First-principles data

alpha-iron tetraphosphide [P2_1/c] was studied in HSE06+D3, where its enthalpy of formation equals -0.39 eV/atom. Within r2SCANh, rutile iridium oxide is found to have a spin moment at the Ir site of 0.36 μ_B. KBaB5O9 [P21/c] was studied in r2SCANh, where its calculated Eg (direct) equals 6.51 eV. Within HSE06 with spin-orbit coupling, BaSnS2 [P2_1/c] (after r2SCAN+rVV10 structural relaxation) is found to have a calculated Eg (direct) of 2.53 eV. As measured, BaSnS2 (P21/c) has a band gap of 2.4 eV (monoclinic). Within r2SCAN, rocksalt europium selenide is found to have a zone-center transverse-optic mode frequency ωTO of 134 cm-1. Experimentally, it has a zone-centre TO phonon of 127 cm⁻¹ (face centered cubic). spinel Tm2CdS4 was studied in MS2, where its atomic volume equals 24.3 Å³ per atom. skutterudite CoAs3 [Im-3] was studied in OFR2, where its modulus of elasticity in shear (isotropic) equals 95.4 GPa, its isotropic Young's modulus equals 230 GPa, its aggregate Poisson's ratio equals 0.205, its C11 equals 276 GPa, its C12 equals 56.8 GPa and its C13 equals 56.8 GPa. siderite (iron carbonate) was studied in BEEF-vdW, where its atomic volume equals 10.2 Å³ per atom. In experiments on it, the volume is 9.76 Å³/atom (diffraction). Within optB86b-vdW, cesium-I is found to have an atomic volume of 105.0 Å³ per atom. Experiment gives it a volume of 111.66 Å³/atom (78 K, diffraction). EuO [Fm-3m] was studied in r2SCAN0, where its C33 equals 204 GPa, its C44 equals 55.9 GPa and its C66 equals 55.9 GPa. As measured, it has a C44 of 54.2 GPa (single crystal, 78 K, ultrasonic velocities). millerite (nickel(II) sulfide) [R3m] was studied in PBE, where its enthalpy of formation equals -0.37 eV/atom. As measured, NiS (R3m) has a formation enthalpy of -82 kJ/mol (millerite, 298.15 K). scheelite hafnium germanate was studied in PBEsol, where its lattice parameter along the a axis equals 4.853 Å and its lattice parameter c equals 10.482 Å. Experiment gives it a = 4.85, c = 10.5 Å (scheelite). vanadium(III) oxychloride [Pmmn] was studied in r2SCAN, where its enthalpy of formation equals -2.20 eV/atom. Experimentally, VOCl (Pmmn) has a formation enthalpy of -144 kcal/mol (298 K). Within PBE0, ilmenite cobalt(II) titanate is found to have a lattice parameter along the a axis of 5.057 Å and a lattice parameter c of 13.895 Å. Experimentally, CoTiO3 (R-3) has a = 5.066, c = 13.918 Å (ilmenite type, 298 K, X-ray diffraction). Within optB86b-vdW, Heusler Mn2VAl is found to have an enthalpy of formation of -0.32 eV/atom. platinum diselenide [P-3m1] was studied in vdW-DF-cx (remark: without LO-TO splitting), where its highest Γ-point phonon frequency equals 215 cm-1. tetragonal strontium molybdate was studied in B3LYP (remark: without LO-TO splitting), where its highest Γ-point phonon frequency equals 910 cm-1. Experimentally, SrMoO4 (I41/a) has a highest zone-centre phonon of 886 cm⁻¹ (powder, FT-Raman). Ni2Mo3O8 [P63mc] was studied in PBE+U, where its enthalpy of formation equals -1.62 eV/atom. Within RPBE, Rb2In2(Te4O10)(TeO3)2 [P-1] is found to have a lattice parameter along the a axis of 5.942 Å, a b lattice parameter of 8.117 Å, a lattice parameter c of 11.540 Å, an angle between the b and c axes of 79.58 °, a unit-cell angle β of 89.76 ° and a unit-cell parameter γ of 73.33 °. Within r2SCAN+D3, xenotime YPO4 [I41/amd] is found to have an enthalpy of formation of -3.34 eV/atom. Within HSE06+D3, cadmium arsenide [I4_1/acd] is found to have an atomic volume of 24.7 Å³ per atom. Experiment gives it a volume of 25.36 Å³/atom (100 K, diffraction). MgZn2-type HfAl2 was studied in PBE0, where its lattice parameter along the a axis equals 5.236 Å and its lattice parameter c equals 8.678 Å. Experiment gives HfAl2 (P63/mmc) a = 5.244 Å (MgZn2 type (C14)). Within revPBE+D3, chalcopyrite copper aluminum diselenide [I-42d] is found to have a calculated energy band gap of 1.22 eV. Experiment gives it a band gap of 2.7 eV (chalcopyrite, 298 K). CsBi3Se5 [Pnma] was studied in vdW-DF2, where its atomic volume equals 36.5 Å³ per atom. As measured, it has a volume of 32.86 Å³/atom (293 K, diffraction). Within vdW-DF3-opt2, Cd4As2I3 [Pa-3] is found to have a calculated energy band gap of 1.24 eV. ε-tellurium tetraiodide was studied in SCAN, where its enthalpy of formation equals -0.12 eV/atom. Experiment gives TeI4 (phase not stated) a formation enthalpy of -42 kJ/mol (298 K, e.m.f. of galvanic cells). HoIr [Pm-3m] was studied in revPBE, where its enthalpy of formation equals -0.82 eV/atom. Measurements on HoIr (Pm-3m) find a formation enthalpy of -161 kJ/mol (298 K, high temperature calorimetry). Within revPBE+D3, vacancy-ordered double perovskite cesium tellurium iodide is found to have an atomic volume of 45.0 Å³ per atom. rocksalt yttrium antimonide was studied in r2SCAN, where its atomic volume equals 29.9 Å³ per atom. As measured, it has a volume of 29.28 Å³/atom (diffraction). Within HSE06+D3, orthorhombic CaZrO3 [Pnma] is found to have an enthalpy of formation of -3.52 eV/atom. Experiment gives it a formation enthalpy of -1766.9 kJ/mol (perovskite, 298.15 K). Within LDA, PbFeO(BO3) [Pnma] is found to have a calculated energy band gap of 0.06 eV. Within LAK, zinc chromite [Fd-3m] is found to have a spin moment at the Cr site of 2.45 μ_B.